First-principles data

AlAuB7Ir3 (space group Pm)
functional: PET-OMat-S (machine-learned potential)
G_Hill: 35.31 GPa
polycrystalline Young's modulus (Hill): 100.4 GPa

hexagonal tungstia (space group P6/mmm)
functional: PET-MAD-S 1.6 (machine-learned potential)
G_Hill: 111.9 GPa
polycrystalline Young's modulus (Hill): 275.4 GPa
elastic stiffness coefficient c11: 365.2 GPa
elastic stiffness coefficient c12: 90.03 GPa
elastic stiffness coefficient c13: 24.93 GPa
elastic stiffness coefficient c33: 527.0 GPa

ordered W0.5Mo0.5Al5 (space group P312)
functional: MACE-MPA-0 (machine-learned potential)
G_Hill: 79.32 GPa
polycrystalline Young's modulus (Hill): 201.6 GPa
elastic stiffness coefficient c11: 243.1 GPa
elastic stiffness coefficient c12: 90.66 GPa
elastic stiffness coefficient c13: 90.87 GPa
elastic stiffness coefficient c33: 290.7 GPa

Cs3F6Yb (space group Fm-3m)
functional: SevenNet-0 (machine-learned potential)
remark: doubtful: the cell is unstable against strain in DFT
G_Hill: 8.52 GPa
polycrystalline Young's modulus (Hill): 22.99 GPa
elastic stiffness coefficient c11: 56.54 GPa
elastic stiffness coefficient c12: 9.96 GPa
elastic stiffness coefficient c44: 3.66 GPa
Poisson's ratio (Voigt–Reuss–Hill average): 0.350

Ba2O6RuSn (space group P4/mmm)
functional: MACE-MPA-0 (machine-learned potential)
G_Hill: 70.86 GPa
polycrystalline Young's modulus (Hill): 181.4 GPa
elastic stiffness coefficient c11: 230.0 GPa
elastic stiffness coefficient c12: 82.96 GPa
elastic stiffness coefficient c13: 95.11 GPa
elastic stiffness coefficient c33: 229.0 GPa

Al6NAs5 (space group P3m1)
functional: GFN1-xTB (tight binding)
remark: doubtful: the cell is unstable against strain in DFT
G_Hill: 25.12 GPa
polycrystalline Young's modulus (Hill): 67.35 GPa
elastic stiffness coefficient c11: 109.4 GPa
elastic stiffness coefficient c12: 56.99 GPa
elastic stiffness coefficient c13: 42.78 GPa
elastic stiffness coefficient c33: 130.3 GPa

CsKTeCl6 (space group F-43m)
functional: PET-MAD-S 1.6 (machine-learned potential)
G_Hill: 6.99 GPa
polycrystalline Young's modulus (Hill): 17.73 GPa
elastic stiffness coefficient c11: 19.64 GPa
elastic stiffness coefficient c12: 9.33 GPa
elastic stiffness coefficient c44: 8.56 GPa
Poisson's ratio (Voigt–Reuss–Hill average): 0.269

rock-salt potassium fluoride
functional: MACE-MPA-0+D3(BJ) (machine-learned potential)
G_Hill: 18.46 GPa
polycrystalline Young's modulus (Hill): 46.21 GPa
elastic stiffness coefficient c11: 69.87 GPa
elastic stiffness coefficient c12: 11.59 GPa
elastic stiffness coefficient c44: 13.48 GPa
Poisson's ratio (Voigt–Reuss–Hill average): 0.252
measured: shear modulus 16.4 GPa, Young's modulus 42.58 GPa (NaCl structure, polycrystal, 298 K, Voigt-Reuss-Hill average of single-crystal constants, from single-crystal elastic constants), C11 64.9 GPa (single crystal, 300 K), C12 14.6 GPa (NaCl type, single crystal, 298 K), C44 12.32 GPa (cubic, single crystal, 295 K), Poisson's ratio 0.28

BaGaGeH (space group P3m1), on the lattice of SrGaGeH
functional: MACE-MPA-0 (machine-learned potential)
G_Hill: 39.89 GPa
polycrystalline Young's modulus (Hill): 102.1 GPa
elastic stiffness coefficient c11: 148.1 GPa
elastic stiffness coefficient c12: 57.32 GPa
elastic stiffness coefficient c13: 53.90 GPa
elastic stiffness coefficient c33: 91.74 GPa

BGaP2 (space group I212121)
functional: PET-OMat-S (machine-learned potential)
G_Hill: 79.20 GPa
polycrystalline Young's modulus (Hill): 190.9 GPa
frequency of the highest optical mode at Γ in the computed cell: 665.3 cm-1
relative energy E_rel (reference: P-4m2 ordering): -40.95 meV atom⁻¹
Poisson's ratio (Voigt–Reuss–Hill average): 0.205
empirically predicted hardness HV: 11.96 GPa

K2O3PbSn (space group C2)
functional: SevenNet-l3i5 (machine-learned potential)
G_Hill: 9.56 GPa
polycrystalline Young's modulus (Hill): 24.49 GPa

ruthenium diphosphide (space group Pnnm), on the lattice of RuAs2
functional: r2SCAN+rVV10
G_Hill: 112.0 GPa
polycrystalline Young's modulus (Hill): 241.5 GPa
Poisson's ratio (Voigt–Reuss–Hill average): 0.078
longitudinal sound velocity vl (polycrystalline): 6.734 km/s
polycrystalline transverse sound velocity: 4.555 km/s